First-principles data

crystal, symmetry, system, functional, remark, result, measured
HgZnSeTe, "R3m, No. 160", -, MACE-MPA-0 (machine-learned potential), without LO-TO splitting, highest phonon wavenumber at q = 0 (without LO–TO splitting) 183 1/cm, -
Ni8CO, "P4/mmm, No. 123", spin-unpolarized, DFT (r2SCAN), -, calculated energy gap 0.0 eV, -
WAl, "P-6m2, No. 187", -, DFT (PBE), -, lowest zone-center optical phonon frequency (negative if imaginary) 178.2 1/cm, -
MgZnAl4O8, F-43m, -, DFT (r2SCAN), -, heat of formation -3.1 eV per atom, -
CaCd2As2, "P-3m1, No. 164", constrained to the CaCd2Sb2 lattice, DFT (PBEsol), without LO-TO splitting, highest phonon wavenumber at q = 0 (without LO–TO splitting) 146 1/cm, -
CaZn5O6, "P31m, No. 157", -, MACE-MPA-0 (machine-learned potential), without LO-TO splitting, highest phonon wavenumber at q = 0 (without LO–TO splitting) 523 1/cm, -
rock-salt RbBr, "Fm-3m, No. 225", -, DFT (PBE), -, effective mass of electrons 0.38 m_0, -
Cd2ZnTe3, "Imm2, No. 44", (010) plane strained biaxially by -3%, DFT (PBEsol), -, effective mass of electrons 0.07 m_0, -
InSc2N3, P-3m1, -, DFT (PBE), -, V/N 12 Å³/atom, -
CdHgTe2, "P3m1, No. 156", -, DFT (LDA), -, B0 45 GPa, -
SrMgCl4, Cmc21, -, r2SCAN+D4, doubtful, hole eff. mass (directional harmonic avg.) 2.645 m_0, -
Cs2SnPbCl6, P4/mmm, +1% biaxial strain in the (001) plane, DFT (PBE), -, effective mass of electrons 0.24 m_0, -
CaSrTi2O6, "Amm2, No. 38", (001) plane strained biaxially by -1%, DFT (r2SCAN), -, maximum first-shell Ti–neighbour separation r_max 2.047 Å; ε⊥ (normal to the (001) plane) 0.743 %, -
Pb5SnS4Se2, "C2/m, No. 12", uniaxially strained by -1.5% along [010], PET-OMAD-S (machine-learned potential), -, V/N 26 Å³/atom, -
WMoS4, -, nanosheet, hybrid DFT (HSE06), -, VBM depth below vacuum 6.2 eV, -
Mg3CdF8, "Pmmm, No. 47", constrained to the Mg3ZnF8 lattice, DFT (PBEsol), without LO-TO splitting, highest phonon wavenumber at q = 0 (without LO–TO splitting) 703 1/cm, -
ScAl2BN4, "Pm, No. 6", -, DFT (PBE), doubtful, effective mass of electrons 0.35 m_0, -
W3MoS4Se4, "Pmm2, No. 25", (010) plane strained biaxially by +2%, PBE+D3(BJ), -, a 3.277 Å; lattice parameter b 12.37 Å; unit-cell edge length c 5.677 Å; ρ_calc 7.876 g/cc; average nearest-neighbor distance 2.483 Å; smallest first-neighbour distance of tungsten 2.435 Å, -
HfTi2TaO8, "Imm2, No. 44", -, DFT (PBEsol), -, heat of formation -3.2 eV per atom, -
LuPb2AsS6, "P4/mmm, No. 123", -, revTPSS, -, electronic density of states near the Fermi level (within about 0.2 eV) 0.703 states/eV per atom, -
BaSrRuO4, "I4mm, No. 107", -, SevenNet-0 (machine-learned potential), without LO-TO splitting, highest phonon wavenumber at q = 0 (without LO–TO splitting) 490 1/cm, -
PbCl2, -, nanosheet, revPBE, -, electron affinity 4.0 eV, -
B2 CoFe, Pm-3m, at 7.5 GPa, EAM (force field), -, V/N 11 Å³/atom, CoFe (Pm-3m) at ambient pressure: volume 11.66 Å³/atom (diffraction)
PdNi6AgIn4, "Pmm2, No. 25", -, DFT (r2SCAN), -, electronic density of states near the Fermi level (within about 0.4 eV) 0.664 states/eV per atom, -